{"formula": "In2Al2AsSb3", "sg": "Cm", "case": "Te incorporated on the As sublattice (next to 3 Al and 1 In), 1 in 6", "xc": "r2SCAN", "lattice parameter a [Å]": 7.709, "b-axis lattice constant [Å]": 4.437, "cell length c [Å]": 29.08, "average distance from the dopant site to its 4 nearest neighbors [Å]": 2.888, "lattice volume change on a per-atom basis [%]": 1.407}
{"formula": "Cr3Ir", "sg": "Pm-3n", "case": "Sn incorporated on the Ir sublattice, 12.5% Sn", "xc": "r2SCAN", "lattice parameter a [Å]": 4.633, "average distance from the dopant site to its 12 nearest neighbors [Å]": 2.665, "lattice volume change on a per-atom basis [%]": 1.459}
{"formula": "lanthanum titanium trioxide", "sg": "P-1", "xc": "r2SCAN", "lattice parameter a [Å]": 3.882, "b-axis lattice constant [Å]": 5.900, "cell length c [Å]": 6.874}
{"formula": "Ti5Ta3C4", "sg": "R3m", "case": "Hf incorporated on the Ti sublattice (site 1 of 3), 1 in 20", "xc": "r2SCAN", "lattice parameter a [Å]": 6.121, "cell length c [Å]": 15.02, "average distance from the dopant site to its 3 nearest neighbors [Å]": 2.258, "lattice volume change on a per-atom basis [%]": 0.677}
{"formula": "ZrPtSi2", "sg": "P21/m", "xc": "r2SCAN", "lattice parameter a [Å]": 3.760, "b-axis lattice constant [Å]": 3.916, "cell length c [Å]": 9.119}
{"formula": "Zr3VN4", "sg": "R-3m", "xc": "PBEsol", "lattice parameter a [Å]": 3.157, "cell length c [Å]": 30.44}
{"formula": "PtAu", "sg": "P4/nmm", "xc": "PBEsol", "lattice parameter a [Å]": 2.802, "cell length c [Å]": 8.142, "crystal density [g/cc]": 20.37, "mean NN distance [Å]": 2.783, "minimum atomic pair distance r_min [Å]": 2.765}
{"formula": "Heusler TiCo2Al", "case": "Cr incorporated on the Co sublattice, 1 in 16", "xc": "r2SCAN", "lattice parameter a [Å]": 5.824, "average distance from the dopant site to its 8 nearest neighbors [Å]": 2.574, "lattice volume change on a per-atom basis [%]": 1.298}
{"formula": "AgZn2MnS4", "sg": "I-42m", "xc": "PBEsol", "lattice parameter a [Å]": 5.335, "cell length c [Å]": 11.11}
{"formula": "Nb7Rh", "sg": "R-3m", "xc": "r2SCAN", "lattice parameter a [Å]": 9.272, "cell length c [Å]": 11.20}
{"formula": "GeAs2Te4", "sg": "R-3m", "case": "V substituting for Te (3-fold site), 1 in 16", "xc": "r2SCAN+rVV10", "lattice parameter a [Å]": 4.066, "cell length c [Å]": 39.13, "average distance from the dopant site to its 3 nearest neighbors [Å]": 2.681, "lattice volume change on a per-atom basis [%]": -4.173}
{"formula": "Co3Ga2Al2", "sg": "R-3m", "xc": "PBEsol", "lattice parameter a [Å]": 3.993, "cell length c [Å]": 19.20, "crystal density [g/cc]": 6.955, "mean NN distance [Å]": 2.409, "minimum atomic pair distance r_min [Å]": 2.394}
{"formula": "γ-molybdenum monocarbide", "sg": "P-6m2", "case": "B incorporated on the C sublattice, 1 in 18", "xc": "r2SCAN", "lattice parameter a [Å]": 2.915, "cell length c [Å]": 2.823, "average distance from the dopant site to its 6 nearest neighbors [Å]": 2.216, "lattice volume change on a per-atom basis [%]": 0.533}
{"formula": "Cs2NaUCl6", "sg": "Fm-3m", "xc": "PBEsol", "lattice parameter a [Å]": 10.85, "measured": "a = 10.935 Å"}
{"formula": "ilmenite-type ZnSnO3", "sg": "R-3", "case": "Y substituting for Sn, 1 in 8", "xc": "r2SCAN", "lattice parameter a [Å]": 5.325, "cell length c [Å]": 14.05, "average distance from the dopant site to its 6 nearest neighbors [Å]": 2.259, "lattice volume change on a per-atom basis [%]": 0.900}
{"formula": "Ba2Au3InGa4", "sg": "P-4m2", "xc": "r2SCAN", "lattice parameter a [Å]": 4.625, "cell length c [Å]": 10.92}
{"formula": "Ge2BiGaTe5", "sg": "R3m", "case": "Al incorporated on the Ge sublattice (site 1 of 2), 12.5% Al", "xc": "r2SCAN+rVV10", "lattice parameter a [Å]": 4.171, "cell length c [Å]": 51.97, "average distance from the dopant site to its 3 nearest neighbors [Å]": 2.724, "lattice volume change on a per-atom basis [%]": -0.676}
{"formula": "Ca2GaGeAs", "sg": "P21/m", "case": "P incorporated on the Ge sublattice, 1 in 6", "xc": "r2SCAN", "lattice parameter a [Å]": 7.337, "b-axis lattice constant [Å]": 4.115, "cell length c [Å]": 8.994, "average distance from the dopant site to its 2 nearest neighbors [Å]": 2.428, "lattice volume change on a per-atom basis [%]": -0.698}
{"formula": "WRh3", "sg": "P63/mmc", "case": "Ca incorporated on the W sublattice, 1 in 6", "xc": "r2SCAN", "lattice parameter a [Å]": 5.480, "cell length c [Å]": 4.390, "average distance from the dopant site to its 12 nearest neighbors [Å]": 2.789, "lattice volume change on a per-atom basis [%]": 1.657}
{"formula": "TaSi2", "sg": "P3212", "xc": "r2SCAN", "lattice parameter a [Å]": 4.781, "cell length c [Å]": 6.559}
{"formula": "orthorhombic iron disilicide", "case": "Cd incorporated on the Si sublattice (site 2 of 2), 3.12% Cd", "xc": "r2SCAN", "lattice parameter a [Å]": 9.883, "b-axis lattice constant [Å]": 7.760, "cell length c [Å]": 7.797, "average distance from the dopant site to its 9 nearest neighbors [Å]": 2.559, "lattice volume change on a per-atom basis [%]": 1.970}
{"formula": "L12 TiRh3", "case": "In incorporated on the Ti sublattice, 1 in 8", "xc": "r2SCAN", "lattice parameter a [Å]": 3.834, "average distance from the dopant site to its 12 nearest neighbors [Å]": 2.756, "lattice volume change on a per-atom basis [%]": 1.053}
{"formula": "TaW6Mo", "sg": "P4/mmm", "case": "Nb incorporated on the Ta sublattice, 1 in 4", "xc": "r2SCAN", "lattice parameter a [Å]": 4.497, "cell length c [Å]": 6.362, "average distance from the dopant site to its 8 nearest neighbors [Å]": 2.762, "lattice volume change on a per-atom basis [%]": 0.011}
{"formula": "Ti4Pt4Ge3Si", "sg": "R3m", "case": "Cu incorporated on the Pt sublattice (site 4 of 4), 1 in 12", "xc": "r2SCAN", "lattice parameter a [Å]": 4.180, "cell length c [Å]": 40.98, "average distance from the dopant site to its 8 nearest neighbors [Å]": 2.511, "lattice volume change on a per-atom basis [%]": -0.737}
{"formula": "titanium trisulfide", "sg": "P21/m", "xc": "r2SCAN+D3(BJ)", "lattice parameter a [Å]": 4.978, "b-axis lattice constant [Å]": 3.396, "cell length c [Å]": 8.782, "measured": "a = 4.968, b = 3.401, c = 8.81 Å (295 K, powder X-ray diffraction, on the paper's own axes)"}
{"formula": "In2Ga2P3Sb", "sg": "P1", "case": "Zn incorporated on the Ga sublattice (site 2 of 2), 1 in 8", "xc": "r2SCAN", "lattice parameter a [Å]": 4.030, "b-axis lattice constant [Å]": 7.227, "cell length c [Å]": 7.199, "average distance from the dopant site to its 4 nearest neighbors [Å]": 2.432, "lattice volume change on a per-atom basis [%]": -0.532}
{"formula": "EuCdSn", "sg": "P63mc", "case": "Mg incorporated on the Sn sublattice, 1 in 12", "xc": "PBEsol", "lattice parameter a [Å]": 4.892, "cell length c [Å]": 7.591, "average distance from the dopant site to its 10 nearest neighbors [Å]": 3.204, "lattice volume change on a per-atom basis [%]": 0.266}
{"formula": "CaMn3V4O12", "sg": "Im-3", "case": "Fe incorporated on the vanadium sublattice, 1 in 8", "xc": "r2SCAN", "lattice parameter a [Å]": 7.381, "average distance from the dopant site to its 6 nearest neighbors [Å]": 1.989, "lattice volume change on a per-atom basis [%]": 0.308}
{"formula": "PdGa4Al", "sg": "I4/mcm", "case": "Cd incorporated on the Al sublattice, 25% Cd", "xc": "r2SCAN", "lattice parameter a [Å]": 6.414, "cell length c [Å]": 10.03, "average distance from the dopant site to its 10 nearest neighbors [Å]": 2.824, "lattice volume change on a per-atom basis [%]": 1.936}
{"formula": "CoRh2S4", "sg": "Fd-3m", "xc": "r2SCAN", "lattice parameter a [Å]": 9.604, "crystal density [g/cc]": 5.893, "mean NN distance [Å]": 2.195, "average distance d_avg from S to the 4 nearest atoms [Å]": 2.313, "measured": "a = 9.71 Å (spinel)"}
{"formula": "spinel CdCr2S4", "sg": "Fd-3m", "xc": "r2SCAN", "lattice parameter a [Å]": 10.28, "measured": "a = 10.21 Å (spinel)"}
{"formula": "Hg7STe6", "sg": "I-4m2", "xc": "r2SCAN", "lattice parameter a [Å]": 4.600, "cell length c [Å]": 45.03}